Simulation summary

r²SCAN predicts that FePtSe4 (space group P21/c) (remark: doubtful; without LO-TO splitting) has a highest-frequency Γ mode without LO–TO splitting of 266 1/cm.
PBEsol gives trigonal MoIr3Si5 (molybdenum iridium silicide) (space group P3m1, #156) (remark: without LO-TO splitting) a highest-frequency Γ mode without LO–TO splitting of 368 1/cm.
vdW-DF-cx gives cubic LaAuO3 (lanthanum gold oxide) (space group Pm-3m, #221) (remark: without LO-TO splitting) a highest-frequency Γ mode without LO–TO splitting of 694 1/cm.
r²SCAN+D3(BJ) predicts that orthorhombic C1 O2 (space group Pnma, #62) (at 2 gigapascals) (remark: without LO-TO splitting) has a highest-frequency Γ mode without LO–TO splitting of 2428 1/cm. In the lab, C1 O2 (alpha-C1 O2 (cubic), Pa-3) shows a highest zone-centre phonon of 2344 cm⁻¹ (film, 65 K, infrared transmission spectroscopy).
PET-MAD-S 1.6 (machine-learned potential) gives monoclinic Cs1 Ge1 H1 (space group P2_1/m, #11) (remark: without LO-TO splitting) a highest-frequency Γ mode without LO–TO splitting of 1732 1/cm.
HSE06 gives rhombohedral Sc4RhAu2Ga intermetallic (space group R-3m, #166) (remark: without LO-TO splitting) a highest-frequency Γ mode without LO–TO splitting of 240 1/cm.
MACE-MPA-0 (machine-learned potential) gives Ag2Sb2MnS6 (space group C2/m) (remark: without LO-TO splitting) a highest-frequency Γ mode without LO–TO splitting of 264 1/cm.
LDA predicts that Al3PAs2 (space group I-4m2) (remark: without LO-TO splitting) has a highest-frequency Γ mode without LO–TO splitting of 433 1/cm.
SevenNet-l3i5 (machine-learned potential) predicts that Tl2SnI6 (space group Fm-3m) (remark: without LO-TO splitting) has a highest-frequency Γ mode without LO–TO splitting of 145 1/cm.
PET-OMat-S (machine-learned potential) gives monoclinic Al1 Ga6 N2 Sb5 (space group Cm, #8) (remark: without LO-TO splitting) a highest-frequency Γ mode without LO–TO splitting of 643 1/cm.
PET-OMat-S (machine-learned potential) predicts that monoclinic As2 Ca3 N2 Sr1 Zn2 (space group Pm, #6) (remark: without LO-TO splitting) has a highest-frequency Γ mode without LO–TO splitting of 596 1/cm.
PET-OMat-S (machine-learned potential) gives Ti3Ru (space group Immm) (remark: without LO-TO splitting) a highest-frequency Γ mode without LO–TO splitting of 276 1/cm.